## rock salt AlN
r2SCAN+rVV10 results
phonon thermal conductivity κph in the direction where it is highest, from the Boltzmann equation with r2SCAN at 300 K: 79.38 W/(m·K)

## tetragonal KAuAl₂Te₃Se in No. 142, temperature: 300
r2SCAN results
phonon thermal conductivity κph in the direction where it is highest, from the Boltzmann equation with r2SCAN at 300 K: 0.33 W/(m·K)
isotopically pure average lattice thermal conductivity at 300 K (r2SCAN, BTE): 0.32 W/(m·K)
Γ_4ph/Γ_total of heat-carrying phonons at 300 K (r2SCAN, BTE): 17.7 %
phonon MFP at 50% of cumulative κL at 300 K from the Boltzmann transport equation with r2SCAN: 15.1 nm
a-axis lattice thermal conductivity at 300 K (r2SCAN, phonon BTE): 0.31 W/(m·K)
κph(300 K) parallel to b from the Peierls–Boltzmann equation at the r²SCAN level: 0.31 W/(m·K)

## antifluorite Mg₂Sn in No. 225, temperature: 300
r2SCAN+rVV10 results
phonon thermal conductivity κph in the direction where it is highest, from the Boltzmann equation with r2SCAN at 300 K: 8.63 W/(m·K)
isotopically pure average lattice thermal conductivity at 300 K (r2SCAN, BTE): 9.19 W/(m·K)
Γ_4ph/Γ_total of heat-carrying phonons (r2SCAN+vdW, 300 K): 7.0 %
phonon MFP at 50% of cumulative κL at 300 K from the Boltzmann transport equation with r2SCAN: 34.3 nm
a-axis lattice thermal conductivity at 300 K (r2SCAN, phonon BTE): 8.63 W/(m·K)
κph(300 K) parallel to b from the Peierls–Boltzmann equation at the r²SCAN level: 8.63 W/(m·K)
experiment: thermal conductivity 5.9 W/(m K) (300 K)

## orthorhombic ScSbO₄ in No. 30
r2SCAN results
phonon thermal conductivity κph in the direction where it is highest, from the Boltzmann equation with r2SCAN at 300 K: 19.70 W/(m·K)
κ_lat/α_linear (r2SCAN, 300 K): 4.35 MW/m

## orthorhombic BaThTe₃ in No. 62, temperature: 300
r2SCAN results
phonon thermal conductivity κph in the direction where it is highest, from the Boltzmann equation with r2SCAN at 300 K: 1.37 W/(m·K)
isotopically pure average lattice thermal conductivity at 300 K (r2SCAN, BTE): 0.78 W/(m·K)
Γ_4ph/Γ_total of heat-carrying phonons at 300 K (r2SCAN, BTE): 9.0 %
phonon MFP at 50% of cumulative κL at 300 K from the Boltzmann transport equation with r2SCAN: 8.9 nm
a-axis lattice thermal conductivity at 300 K (r2SCAN, phonon BTE): 0.50 W/(m·K)
κph(300 K) parallel to b from the Peierls–Boltzmann equation at the r²SCAN level: 1.37 W/(m·K)

## tetragonal ZnGa₂SnN₄ in No. 121, temperature: 300
r2SCAN results
phonon thermal conductivity κph in the direction where it is highest, from the Boltzmann equation with r2SCAN at 300 K: 76.67 W/(m·K)
isotopically pure average lattice thermal conductivity at 300 K (r2SCAN, BTE): 88.32 W/(m·K)
Γ_4ph/Γ_total of heat-carrying phonons at 300 K (r2SCAN, BTE): 4.5 %
phonon MFP at 50% of cumulative κL at 300 K from the Boltzmann transport equation with r2SCAN: 270.6 nm
a-axis lattice thermal conductivity at 300 K (r2SCAN, phonon BTE): 76.67 W/(m·K)
κph(300 K) parallel to b from the Peierls–Boltzmann equation at the r²SCAN level: 76.67 W/(m·K)

## AlSbO4 in Cmmm, temperature: 300
r2SCAN results
phonon thermal conductivity κph in the direction where it is highest, from the Boltzmann equation with r2SCAN at 300 K: 58.41 W/(m·K)
isotopically pure average lattice thermal conductivity at 300 K (r2SCAN, BTE): 44.38 W/(m·K)
Γ_4ph/Γ_total of heat-carrying phonons at 300 K (r2SCAN, BTE): 2.6 %
phonon MFP at 50% of cumulative κL at 300 K from the Boltzmann transport equation with r2SCAN: 72.3 nm
a-axis lattice thermal conductivity at 300 K (r2SCAN, phonon BTE): 27.69 W/(m·K)
κph(300 K) parallel to b from the Peierls–Boltzmann equation at the r²SCAN level: 45.62 W/(m·K)

## stannite Cu₂CdSiTe₄ in No. 121, temperature: 300
r2SCAN results
phonon thermal conductivity κph in the direction where it is highest, from the Boltzmann equation with r2SCAN at 300 K: 5.28 W/(m·K)
isotopically pure average lattice thermal conductivity at 300 K (r2SCAN, BTE): 5.03 W/(m·K)
Γ_4ph/Γ_total of heat-carrying phonons at 300 K (r2SCAN, BTE): 16.8 %
phonon MFP at 50% of cumulative κL at 300 K from the Boltzmann transport equation with r2SCAN: 105.8 nm
a-axis lattice thermal conductivity at 300 K (r2SCAN, phonon BTE): 5.28 W/(m·K)
κph(300 K) parallel to b from the Peierls–Boltzmann equation at the r²SCAN level: 5.28 W/(m·K)

## tetragonal MgIn₂GeN₄ in No. 82, temperature: 300, grain: 20
r2SCAN+rVV10 results
phonon thermal conductivity κph in the direction where it is highest, from the Boltzmann equation with r2SCAN at 300 K: 46.91 W/(m·K)
isotopically pure average lattice thermal conductivity at 300 K (r2SCAN, BTE): 46.78 W/(m·K)
Γ_4ph/Γ_total of heat-carrying phonons at 300 K (r2SCAN, BTE): 3.3 %
phonon MFP at 50% of cumulative κL at 300 K from the Boltzmann transport equation with r2SCAN: 305.4 nm
a-axis lattice thermal conductivity at 300 K (r2SCAN, phonon BTE): 46.91 W/(m·K)
κph(300 K) parallel to b from the Peierls–Boltzmann equation at the r²SCAN level: 46.91 W/(m·K)

## monoclinic Cs₂ZnSnTe₄ in No. 15, temperature: 300
r2SCAN+rVV10 results
phonon thermal conductivity κph in the direction where it is highest, from the Boltzmann equation with r2SCAN at 300 K: 0.30 W/(m·K)
isotopically pure average lattice thermal conductivity at 300 K (r2SCAN, BTE): 0.26 W/(m·K)
Γ_4ph/Γ_total of heat-carrying phonons at 300 K (r2SCAN, BTE): 21.9 %
phonon MFP at 50% of cumulative κL at 300 K from the Boltzmann transport equation with r2SCAN: 10.6 nm
a-axis lattice thermal conductivity at 300 K (r2SCAN, phonon BTE): 0.29 W/(m·K)
κph(300 K) parallel to b from the Peierls–Boltzmann equation at the r²SCAN level: 0.28 W/(m·K)

## KGeB3 in R-3m, temperature: 300
r2SCAN results
phonon thermal conductivity κph in the direction where it is highest, from the Boltzmann equation with r2SCAN at 300 K: 32.37 W/(m·K)
isotopically pure average lattice thermal conductivity at 300 K (r2SCAN, BTE): 29.72 W/(m·K)
Γ_4ph/Γ_total of heat-carrying phonons at 300 K (r2SCAN, BTE): 6.1 %
phonon MFP at 50% of cumulative κL at 300 K from the Boltzmann transport equation with r2SCAN: 142.8 nm
a-axis lattice thermal conductivity at 300 K (r2SCAN, phonon BTE): 32.37 W/(m·K)
κph(300 K) parallel to b from the Peierls–Boltzmann equation at the r²SCAN level: 32.37 W/(m·K)

## tetragonal Zn₄CoS₅ in No. 82, temperature: 300
r2SCAN results
remark: without scattering by spins
phonon thermal conductivity κph in the direction where it is highest, from the Boltzmann equation with r2SCAN at 300 K: 36.54 W/(m·K)
isotopically pure average lattice thermal conductivity at 300 K (r2SCAN, BTE): 39.27 W/(m·K)
a-axis lattice thermal conductivity at 300 K (r2SCAN, phonon BTE): 36.54 W/(m·K)
κph(300 K) parallel to b from the Peierls–Boltzmann equation at the r²SCAN level: 36.54 W/(m·K)
c-axis lattice thermal conductivity at 300 K from the Boltzmann transport equation with r2SCAN: 34.78 W/(m·K)